Relaxed structures from a DFT study of 2H-WSe2 (P63/mmc) with F on 1% of the Se sites (3.2×10²⁰ cm⁻³); bulk layered crystal, periodic array of neutral dopants, at the undoped r2SCAN+rVV10 lattice

They can include metastable forms, forms that only their symmetry keeps from distorting, and reference structures, such as a clean host or a free molecule. Many lattices were held, and may come from another functional.

A doped cell (1 F, 99 Se and 50 W atoms, net moment 1 μB), relaxed in r2SCAN+rVV10 on the undoped crystal's lattice:
150
Lattice="0 0 13.1509 16.5001 0 0 8.2501 14.2895 0" pbc="T T T"
Se 1.649 0.953 1.623
Se 4.948 0.954 1.621
Se 8.248 0.954 1.619
Se 11.549 0.953 1.619
Se 14.85 0.953 1.619
Se 3.3 3.809 1.62
Se 6.599 3.811 1.619
Se 9.897 3.812 1.619
Se 13.198 3.81 1.62
Se 16.499 3.808 1.62
Se 4.951 6.669 1.62
Se 8.248 6.67 1.621
Se 11.547 6.669 1.62
Se 14.849 6.668 1.619
Se 18.151 6.668 1.619
Se 6.599 9.527 1.623
Se 9.9 9.527 1.624
Se 13.198 9.528 1.62
Se 16.5 9.528 1.619
Se 19.802 9.528 1.62
Se 8.251 12.384 1.62
Se 11.549 12.384 1.624
Se 14.848 12.386 1.62
Se 18.15 12.386 1.62
Se 21.45 12.384 1.619
W 3.299 1.905 3.29
W 6.598 1.907 3.288
W 9.898 1.906 3.287
W 13.2 1.904 3.288
W 16.498 1.903 3.291
W 4.949 4.764 3.289
W 8.248 4.764 3.288
W 11.548 4.763 3.288
W 14.849 4.762 3.288
W 18.15 4.762 3.289
W 6.599 7.622 3.29
W 9.898 7.621 3.291
W 13.199 7.621 3.289
W 16.5 7.621 3.287
W 19.801 7.622 3.289
W 8.249 10.481 3.291
W 11.549 10.48 3.292
W 14.849 10.48 3.289
W 18.15 10.48 3.288
W 21.451 10.482 3.291
W 9.898 13.337 3.291
W 13.199 13.338 3.291
W 16.499 13.339 3.288
W 19.801 13.338 3.288
W 23.099 13.337 3.285
Se 14.848 0.947 4.959
Se 1.648 0.952 4.96
Se 4.949 0.954 4.959
Se 8.249 0.955 4.957
Se 11.549 0.953 4.955
Se 3.3 3.81 4.958
Se 6.599 3.811 4.957
Se 9.897 3.81 4.957
Se 13.198 3.809 4.956
Se 16.499 3.809 4.958
Se 4.95 6.669 4.958
Se 8.248 6.668 4.959
Se 11.548 6.668 4.958
Se 14.849 6.668 4.956
Se 18.15 6.668 4.956
Se 6.6 9.528 4.96
Se 9.897 9.528 4.961
Se 13.2 9.527 4.959
Se 16.5 9.527 4.956
Se 19.801 9.529 4.958
Se 8.245 12.387 4.96
Se 11.548 12.386 4.961
Se 14.85 12.386 4.958
Se 18.15 12.386 4.956
Se 21.454 12.389 4.959
Se 16.469 1.845 8.193
Se 3.28 1.887 8.201
Se 6.597 1.903 8.193
Se 9.909 1.9 8.196
Se 13.206 1.886 8.19
Se 4.95 4.763 8.186
Se 8.25 4.767 8.193
Se 11.548 4.761 8.186
Se 14.847 4.756 8.177
Se 18.145 4.752 8.18
Se 6.606 7.647 8.201
Se 9.897 7.633 8.194
Se 13.199 7.622 8.185
Se 16.502 7.62 8.177
Se 19.807 7.631 8.18
Se 8.238 10.545 8.23
Se 11.542 10.484 8.211
Se 14.849 10.479 8.185
Se 18.155 10.485 8.177
Se 21.487 10.536 8.193
Se 9.837 13.314 8.23
Se 13.189 13.334 8.194
Se 16.501 13.34 8.186
Se 19.82 13.342 8.19
F 22.792 13.515 8.544
W 16.49 3.791 9.841
W 14.852 6.665 9.847
W 18.151 6.668 9.844
W 16.504 9.526 9.847
W 19.813 9.545 9.841
W 1.627 0.931 9.876
W 4.949 0.948 9.863
W 11.564 0.945 9.867
W 14.821 0.916 9.87
W 8.252 0.951 9.86
W 3.296 3.809 9.852
W 6.599 3.811 9.859
W 9.902 3.81 9.86
W 13.2 3.803 9.85
W 4.949 6.673 9.852
W 8.254 6.672 9.863
W 11.553 6.665 9.856
W 9.894 9.521 9.881
W 13.206 9.523 9.859
W 6.607 9.557 9.876
W 11.552 12.392 9.881
W 14.854 12.383 9.856
W 18.157 12.388 9.85
W 21.468 12.428 9.87
W 8.33 12.338 10.007
Se 3.291 1.908 11.525
Se 6.599 1.906 11.529
Se 9.904 1.903 11.53
Se 13.218 1.905 11.534
Se 16.464 1.897 11.523
Se 4.944 4.767 11.523
Se 8.249 4.764 11.529
Se 11.557 4.759 11.525
Se 14.855 4.758 11.513
Se 18.14 4.758 11.511
Se 6.593 7.627 11.525
Se 9.91 7.607 11.535
Se 13.208 7.614 11.523
Se 16.504 7.619 11.513
Se 19.799 7.633 11.511
Se 11.562 10.472 11.535
Se 14.86 10.476 11.523
Se 18.157 10.478 11.513
Se 21.439 10.515 11.523
Se 13.217 13.336 11.535
Se 16.507 13.333 11.525
Se 19.809 13.321 11.534
Se 23.124 13.323 11.548
Se 8.267 10.424 11.606
Se 9.956 13.35 11.606

A doped cell (1 F, 99 Se and 50 W atoms, net moment 1 μB), relaxed in r2SCAN+rVV10 on the undoped crystal's lattice:
150
Lattice="0 0 13.1509 16.5001 0 0 8.2501 14.2895 0" pbc="T T T"
Se 1.65 0.953 1.624
Se 4.95 0.954 1.623
Se 8.25 0.954 1.623
Se 11.55 0.953 1.624
Se 14.85 0.953 1.622
Se 3.301 3.81 1.623
Se 6.6 3.811 1.622
Se 9.899 3.81 1.623
Se 13.2 3.809 1.624
Se 16.5 3.809 1.624
Se 4.951 6.668 1.623
Se 8.249 6.668 1.623
Se 11.548 6.667 1.622
Se 14.85 6.667 1.621
Se 18.152 6.667 1.622
Se 6.6 9.527 1.624
Se 9.898 9.527 1.624
Se 13.199 9.527 1.621
Se 16.501 9.527 1.621
Se 19.802 9.527 1.624
Se 8.25 12.384 1.622
Se 11.549 12.385 1.624
Se 14.85 12.387 1.622
Se 18.152 12.385 1.624
Se 21.45 12.384 1.622
W 3.3 1.905 3.293
W 6.6 1.906 3.292
W 9.9 1.905 3.293
W 13.201 1.903 3.293
W 16.499 1.903 3.293
W 4.951 4.763 3.292
W 8.249 4.763 3.292
W 11.549 4.762 3.292
W 14.85 4.762 3.291
W 18.151 4.762 3.292
W 6.6 7.621 3.293
W 9.899 7.621 3.292
W 13.2 7.621 3.289
W 16.501 7.621 3.289
W 19.802 7.621 3.292
W 8.248 10.482 3.293
W 11.549 10.479 3.291
W 14.85 10.48 3.289
W 18.151 10.479 3.291
W 21.452 10.482 3.293
W 9.897 13.337 3.293
W 13.2 13.338 3.292
W 16.501 13.338 3.292
W 19.803 13.337 3.293
W 23.1 13.337 3.288
Se 14.85 0.946 4.963
Se 1.648 0.952 4.962
Se 4.95 0.954 4.961
Se 8.25 0.954 4.961
Se 11.552 0.952 4.962
Se 3.301 3.81 4.961
Se 6.6 3.811 4.961
Se 9.899 3.81 4.961
Se 13.2 3.808 4.96
Se 16.5 3.808 4.96
Se 4.951 6.668 4.961
Se 8.249 6.668 4.961
Se 11.549 6.668 4.959
Se 14.85 6.669 4.958
Se 18.151 6.668 4.959
Se 6.6 9.528 4.962
Se 9.898 9.528 4.96
Se 13.2 9.526 4.958
Se 16.5 9.526 4.958
Se 19.802 9.528 4.96
Se 8.245 12.387 4.963
Se 11.548 12.385 4.96
Se 14.85 12.385 4.959
Se 18.152 12.385 4.96
Se 21.456 12.387 4.963
Se 13.241 1.843 8.21
Se 16.46 1.843 8.21
Se 3.275 1.891 8.2
Se 6.6 1.903 8.193
Se 9.925 1.891 8.2
Se 4.948 4.764 8.193
Se 8.252 4.764 8.193
Se 11.555 4.75 8.183
Se 14.85 4.752 8.177
Se 18.145 4.75 8.183
Se 6.6 7.649 8.2
Se 9.892 7.632 8.183
Se 13.197 7.619 8.173
Se 16.503 7.619 8.173
Se 19.809 7.632 8.183
Se 8.217 10.545 8.21
Se 11.54 10.485 8.177
Se 14.85 10.483 8.173
Se 18.16 10.485 8.177
Se 21.484 10.545 8.21
Se 9.826 13.333 8.21
Se 13.187 13.339 8.183
Se 16.514 13.339 8.183
Se 19.874 13.333 8.21
F 23.1 13.337 8.525
W 11.549 6.668 9.845
W 14.85 6.666 9.84
W 18.151 6.668 9.845
W 13.198 9.527 9.84
W 16.502 9.527 9.84
W 14.85 12.386 9.845
W 1.622 0.937 9.878
W 4.942 0.949 9.857
W 8.258 0.949 9.857
W 11.578 0.937 9.878
W 14.85 0.885 9.92
W 3.293 3.806 9.857
W 6.6 3.811 9.859
W 9.907 3.806 9.857
W 13.209 3.803 9.853
W 16.491 3.803 9.853
W 4.95 6.677 9.857
W 8.25 6.677 9.857
W 9.899 9.538 9.853
W 19.802 9.538 9.853
W 6.6 9.558 9.878
W 8.192 12.418 9.92
W 11.539 12.38 9.853
W 18.161 12.38 9.853
W 21.509 12.418 9.92
Se 3.292 1.901 11.53
Se 6.6 1.901 11.524
Se 9.908 1.901 11.53
Se 13.225 1.909 11.544
Se 16.475 1.909 11.544
Se 4.946 4.765 11.524
Se 8.254 4.765 11.524
Se 11.558 4.765 11.519
Se 14.85 4.768 11.516
Se 18.142 4.765 11.519
Se 6.6 7.631 11.53
Se 9.905 7.627 11.519
Se 13.203 7.623 11.509
Se 16.498 7.623 11.509
Se 19.795 7.627 11.519
Se 8.266 10.499 11.544
Se 11.554 10.476 11.516
Se 14.85 10.476 11.509
Se 18.146 10.476 11.516
Se 21.434 10.499 11.544
Se 9.891 13.313 11.544
Se 13.197 13.329 11.519
Se 16.503 13.329 11.519
Se 19.809 13.313 11.544
Se 23.1 13.337 11.629
